First-principles data

When orthorhombic Ag3Zr6TiHf2 [#65] (biaxial ε_∥ = +3%, (001) plane) is calculated with HSE, the V/N is 22 Å³ per atom.
When tetragonal TiYSb [#129] is calculated with GGA-PBEsol, the V/N is 22 Å³ per atom.
When tetragonal GaCd2AuO4 [#121] is calculated with r²SCAN, the V/N is 15 Å³ per atom.
When orthorhombic InAu4Y [#65] is calculated with SOGGA11, the V/N is 20 Å³ per atom.
We ran AM05 on low cristobalite (silicon dioxide) (+1% [001] uniaxial strain) and found that its V/N is 16 Å³ per atom. As measured, unstrained SiO2 (P41212) has a volume of 14.36 Å³/atom (301 K, diffraction).
We ran HSE on W2V2CN3 [Cmmm] and found that its V/N is 9 Å³ per atom.
When rhombohedral barium hexafluorogermanate (BaGeF6) [#166] is calculated with r²SCAN, the V/N is 14 Å³ per atom. In experiments on it, the volume is 13.63 Å³/atom (diffraction).
When hexagonal AlZnCu6 [#187] is calculated with r²SCAN, the V/N is 12 Å³ per atom.
We ran r²SCAN+SOC on HfZn2Ge [P4/mmm] and found that its V/N is 16 Å³ per atom.
When tetragonal ZnAg5Sr [#119] is calculated with r²SCAN, the V/N is 20 Å³ per atom.
When monoclinic AlGaIn2Te4 [#5] is calculated with HSE, the V/N is 34 Å³ per atom.
When orthorhombic hafnium diselenide (HfSe2) [#70] is calculated with HSE, the V/N is 26 Å³ per atom.
We ran AM05 on Sc2ZnAl3 [R-3m] (+0.75% biaxial strain in the (0001) plane) and found that its V/N is 18 Å³ per atom.
When orthorhombic indium oxychloride (InOCl) [#59] is calculated with DFT-LDA, the V/N is 19 Å³ per atom.
We ran SevenNet-0 (machine-learned potential) on Ga3AlP4 [P-4m2] (-0.75% biaxial strain in the (001) plane) and found that its V/N is 21 Å³ per atom.
When hexagonal tungsten disilicide (+0.8% [11-20] uniaxial strain) is calculated with N12, the V/N is 13 Å³ per atom. Experimentally, unstrained WSi2 (I4/mmm) has a volume of 13.48 Å³/atom (diffraction).